Computed values

Al3GaO4 [No. 5]; vdW-DF3-opt2 (remark: doubtful); electron band mass: 0.93 m_e
Nb7Mo [P4/mmm]; r2SCAN; volume: 17.7 Å^3/atom
AlLa2O6Sc [No. 187]; HSE06; volume: 17.5 Å^3/atom
Au5Co [No. 123], under biaxial strain of -0.75% in the (001) plane; PBEsol; total magnetic moment per atom: 0.30 μB/atom
CI2OS [No. 14]; vdW-DF2; volume: 30.2 Å^3/atom
Sc2Au2Ag3 [C2/m]; PET-MAD-S 1.6 (machine-learned potential); bulk modulus B: 93 GPa
Ag2AsInS4 [No. 39]; PBEsol (remark: doubtful); hole eff. mass (directional harmonic avg.): 1.095 m_e
PdGeSe4 [P2/m]; HSE06+D3(BJ) (remark: doubtful: it includes the strain energy of another functional's geometry); enthalpy of formation: -0.26 eV per atom
FeNiPd [No. 12]; MACE-MPA-0 (machine-learned potential); volume: 13.0 Å^3/atom
α-TeO2 [P41212], +3% biaxial strain in the (001) plane, other dimensions held; DD-RSH-CAM; theoretical bandgap energy: 4.50 eV [experimental value: unstrained TeO2 (α, P41212): optical gap 3.75 eV]
gamma-GaSe [R3m]; HSE06+D3; theoretical smallest direct gap: 1.891 eV [experimental value: band gap 2.0 eV]
LaAuCu2 [Amm2]; r2SCAN; average DOS within approximately ±0.2 eV of the Fermi level: 0.475 states/eV per atom